Simulation summary

A neutral S vacancy (site 1 of 3) in ordered MoS1.5Se0.5 (P-6m2) (36 atoms per supercell, pure elements as reference) was studied in MACE-MPA-0 (machine-learned potential) (remark: doubtful: it includes the strain energy of another functional's geometry), where its defect formation energy equals 2.4 eV.

A neutral As vacancy (site 2 of 6) in ordered Ga0.875Al0.125As (Cm) (32 atoms per supercell, pure elements as reference) was studied in PBE, where its defect formation energy equals 2.9 eV.

Sc2TiRu3 (P-3m1) was studied in PET-OMat-S (machine-learned potential), where its transverse speed of sound in a polycrystal equals 2.853 km/s and its elastic Debye temperature equals 379.2 K.

The (10-10) surface of VMoN2 (P63/mmc) (9.7 Å film) was studied in r2SCAN (remark: doubtful: it includes the strain energy of another functional's geometry), where its surface energy equals 2.8 J/m².

Within PET-OMat-S (machine-learned potential), Ag is found to have a shear modulus (Hill average) of 21.85 GPa, a Young's modulus (Hill average) of 60.52 GPa, an elastic constant C11 of 102.5 GPa, an elastic constant C12 of 79.89 GPa and an elastic constant C44 of 33.95 GPa. In the lab, it shows a shear modulus of 29.5 GPa, a Young's modulus of 83 GPa (polycrystal, annealed, commercial purity), a C11 of 120 GPa (fcc, single crystal, 298 K), a C12 of 93.67 GPa (fcc, single crystal, 300 K) and a C44 of 46 GPa (cubic, single crystal, 298 K).

A Si substitutional on P (site 1 of 2) in NbP (Imm2) (doped at 1 in 18, biaxially strained by +0.75% in the (100) plane) was studied in LDA (remark: doubtful: it includes the strain energy of another functional's geometry), where its substitution energy equals 1.6 eV.

Neutral antisite Sb on the Co sublattice in half-Heusler ZrCoSb (24-atom simulation cell) was studied in PBEsol, where its mean outward shift of the defect site's first shell of neighbours equals 0.236 Å and its largest shift of a host atom equals 0.266 Å.

Within SevenNet-0 (machine-learned potential), a neutral O interstitial in SnSiO4 (Cmmm) (24-atom cell, from the pure elements) is found to have a defect formation energy of 1.6 eV.

Nb2AlC MAX phase (P63/mmc) was studied in PBEsol, where its lattice constant a equals 3.087 Å, its lattice constant c equals 13.84 Å, its density equals 6.537 g/cm³, its mean distance to the nearest neighbour equals 2.338 Å and its shortest distance between two atoms equals 2.166 Å. Measurements on Nb2AlC (P63/mmc) find a = 3.1, c = 13.8 Å (MAX phase) and a density of 6.5 g/cm³ (theoretical density from lattice parameters).

Within PBEsol, the (10-10) face of Hf2S (P6_3/mmc) (film thickness 5.8 Å) is found to have a surface energy of 2.2 J/m².

Within PBE+D3(BJ), a freestanding sheet of ordered SiAs0.5P0.5 (Cm) (2L) is found to have a theoretical smallest direct gap of 1.122 eV.

The (010) face of orthorhombic MgSiN2 (film thickness 12.9 Å) was studied in HSE06@PBE, where its ionization potential equals 6.4 eV.